At the r2SCAN level, Ca$_{2}$Rh$_{2}$As (Fdd2, orthorhombic) shows a volume of 21 Å³/atom.

At the r2SCAN level, Fe$_{2}$Si (diiron silicide) (P$\bar{3}$m1, trigonal) shows a volume of 11 Å³/atom.

According to r²SCAN+U, Cu$_{3}$MgV$_{4}$O$_{14}$ (P1, triclinic) has a volume of 13 Å³/atom.

At the r2SCAN level, Magnéli phase V$_{5}$O$_{9}$ (P$\bar{1}$, triclinic) shows a volume of 10 Å³/atom. Experimentally, V5O9 (P-1) has a volume of 10.00 Å³/atom (diffraction).

According to r2SCAN, MgCd$_{3}$S$_{4}$ (P$\bar{4}$3m, cubic) has a volume of 25 Å³/atom.

According to r2SCAN, Y$_{7}$ScZr$_{8}$N$_{16}$ (P$\bar{1}$, triclinic) has a volume of 13 Å³/atom.

According to r2SCAN, kutnohorite CaMn(CO$_{3}$)$_{2}$ has a volume of 11 Å³/atom.

According to r²SCAN+rVV10, MgB4 (Pnma) has a volume of 9 Å³/atom. Experiment gives it a volume of 9.04 Å³/atom (diffraction).